Computed values

Task: estimate the PBE result for YSc4N5 (space group I4/m).
Answer: volume per atom 12 Å3/atom

Task: estimate the PBEsol result for NbTi3Si4 (space group #47).
Answer: volume per atom 15 Å3/atom

Measurements on unstrained InAs (F-43m) find a volume of 27.79 Å³/atom (diffraction).
Task: estimate the PBEsol result for zinc-blende InAs (space group #216) (under uniaxial strain of +1% in the [111] direction).
Answer: volume per atom 28 Å3/atom

Q: What does PET-OMAD-S+D3(BJ) (machine-learned potential) give for LiCuS2 (space group #58) (biaxially strained by -1.5% in the (010) plane)?
A: The volume per atom is 14 Å3/atom.

Task: estimate the PBE result for Ca2AgInO4 (space group #123).
Answer: volume per atom 17 Å3/atom

Q: What does PET-OMat-S (machine-learned potential) give for Ta2Nb2AsP3 (space group #25)?
A: The volume per atom is 16 Å3/atom.

Task: estimate the PBE result for Rb5Cl4I (space group #123) (1.5 GPa).
Answer: volume per atom 36 Å3/atom

When MnSi (P213) is measured, the volume is 11.82 Å³/atom (diffraction).
Task: estimate the PBEsol result for B20 MnSi (space group #198).
Answer: volume per atom 11 Å3/atom